Computed values

formula	space group	functional	volume per atom [Å3/atom]	experiment
SrRh2Cu3	P6/mmm	DFT-PBEsol	16	-
Fe6GaGe	Fm-3m	DFT (r2SCAN)	12	-
plumboselite (Pb3O2(SeO3))	-	DFT-PBE	20	volume 17.99 Å³/atom (296 K, diffraction)
KNaPbCl6	P21	r²SCAN+rVV10	27	-
Ba2Mn2O5	I4/mmm	r²SCAN+U	14	-
K2NiCl6	P63mc	r²SCAN+rVV10	24	-
dolomite-type CaSn(BO3)2	-	r²SCANh	11	volume 10.96 Å³/atom (diffraction)
Ag2ZnGeTe4	I-42m	r²SCAN+rVV10	30	-
FeOsCl8	Cmcm	r²SCAN+U+rVV10	26	-
CsMgSb	P4/nmm	DFT (r2SCAN)	37	-
LiMn4AsTe3	Pmmn	r²SCAN+rVV10	26	-
HoS2	P21/c	DFT-PBE	20	-
HfCuGe2	P4/nmm	DFT (r2SCAN)	16	-
MnF4	I4/mmm	DFT (r2SCAN)	12	-
Rb2KAgH5	I4/mcm	DFT (r2SCAN)	20	-
KSrTaO4	Cmcm	hybrid DFT (HSE06)	15	-